First-principles data

Zn3IrSn8 (Pm-3m); DFT (r2SCAN); enthalpy of formation: 0.1 eV atom⁻¹
BBaBiO4 (C2/m, no. 12); SevenNet-l3i5 (machine-learned potential); V/N: 16 Å³ per atom
KAuTe (F-43m); DFT-PBEsol; calculated E_gap: 0.0 eV
NbSi2Zr (P2_1/m, no. 11); DFT (r2SCAN); V/N: 16 Å³ per atom
rock-salt SrS (Fm-3m), +1.6% uniaxial strain along [111]; DFT-PBEsol; total energy per atom referenced to zero strain: 1.424 meV/atom; stress along the uniaxial loading direction (positive for tension): 1.108 GPa
Br4H2KTl (I422, no. 97); B3LYP; B0: 11 GPa
AgBSSe (I2_12_12_1, no. 24); DFT-PBEsol (remark: doubtful: two programs disagree under PBEsol); me*: 0.35 m₀
Ag3AlGa2O6 (C2/m, no. 12); MS-PBEl; enthalpy of formation: -1.4 eV atom⁻¹
Al2InP3 (I-4m2, no. 119), +1% biaxial strain in the (001) plane; DFT (LDA); calculated direct band gap: 1.651 eV
Al3AsBPSb2 (Amm2, no. 38); PET-OMAD-S (machine-learned potential); V/N: 22 Å³ per atom
Nb3In (Pm-3n); rev-vdW-DF2; V/N: 19 Å³ per atom [lab value: volume 18.64 Å³/atom (diffraction)]
Hf2Ni6Sc3Zr (C2/m, no. 12); DFT (LDA); N(E) within ~0.4 eV of EF: 0.890 states/eV per atom